Simulation summary

r²SCAN+D3(BJ) predicts that sudovikovite (platinum diselenide) (uniaxially strained by +1.5% along [11-20]) has a volume of 20.9 Å³ per atom. In experiments on unstrained PtSe2 (P-3m1), the volume is 20.18 Å³/atom (diffraction).